DFT results

Crystal & Space group & Case & Functional & Remark & Result & experiment \\
\hline
ordered Mg$_{0.5}$Cd$_{0.5}$Ga$_{2}$O$_{4}$ & No. 216 & biaxially strained by -1% in the (001) plane & DFT (PBE) & - & strain energy 1.265 meV atom⁻¹; average in-plane normal stress (+ tensile, − compressive) -1.667 GPa & - \\
Sb & Pm-3m & at 6 GPa & r2SCAN meta-GGA & doubtful & DOS near E$_{F}$ (about ±0.2 eV) 0.414 states/eV per atom & - \\
Ta$_{4}$V$_{2}$C$_{3}$N$_{3}$ & No. 189 & - & DFT (PBEsol) & - & E$_{form}$ -0.78 eV/atom & - \\
MnPtP & No. 216 & - & DFT (PBE) & - & average volume per atom 16.8 Å3/atom & - \\
NbW$_{2}$MoSi$_{8}$ & No. 65 & biaxially strained by -3% in the (100) plane & r2SCAN meta-GGA & - & a 4.607 Å; unit-cell edge length b 7.660 Å; lattice parameter c 8.845 Å; mass per unit volume 8.312 g/cm3; mean NN distance 2.543 Å; minimum distance from Si to its nearest neighbors 2.537 Å & - \\
RuCoIrPtSi$_{8}$ & No. 25 & - & RPBE & - & DOS near E$_{F}$ (about ±0.4 eV) 0.320 states/eV per atom & - \\
indium monosulfide (InS) & No. 160 & - & HSEsol & - & calculated smallest direct gap 1.357 eV & InS (orthorhombic, Pnnm): smallest direct gap 2.58 eV (single crystal, 10 K, optical absorption) \\
ordered W$_{0.5}$Mo$_{0.5}$S$_{0.5}$Te$_{1.5}$ & No. 156 & - & rVV10 & - & E$_{form}$ -0.22 eV/atom & - \\
Ag$_{4}$FCl$_{3}$ & No. 123 & biaxially strained by +1% in the (110) plane & rSCAN & - & m$_{e}$* 0.31 m_e & - \\
Ge$_{2}$As$_{2}$Te$_{5}$ & No. 164 & pressure: 2 GPa & DFT-LDA & - & average volume per atom 25.5 Å3/atom & - \\
ordered Sc$_{0.5}$In$_{0.5}$N & No. 123 & uniaxial strain ε = +0.5% along [001] & DFT-LDA & - & calculated smallest direct gap 1.003 eV & - \\
ScCu$_{2}$AlO$_{4}$ & No. 12 & biaxially strained by +1.5% in the (001) plane & DFT (PBEsol) & - & average volume per atom 11.5 Å3/atom & - \\
Ni$_{2}$FeClBr$_{5}$ & No. 156 & - & rVV10 & - & E$_{form}$ -0.69 eV/atom & - \\
Ni6SiGe2 & P-6 & - & DFT (PBEsol) & - & mass per unit volume 8.620 g/cm3; mean NN distance 2.342 Å; a 6.488 Å; lattice parameter c 2.777 Å; average first-shell bond length around the Ni site 2.481 Å & - \\
ordered AlTe$_{0.5}$Se$_{0.5}$ & - & two-dimensional crystal, lattice parameters set to Ga$_{2}$TeSe values & DFT-LDA & doubtful & VBM depth below vacuum 5.68 eV & - \\
PbSrZr$_{2}$O$_{6}$ & No. 38 & - & SevenNet-0+D3(BJ) (machine-learned potential) & - & E$_{form}$ -2.91 eV/atom & - \\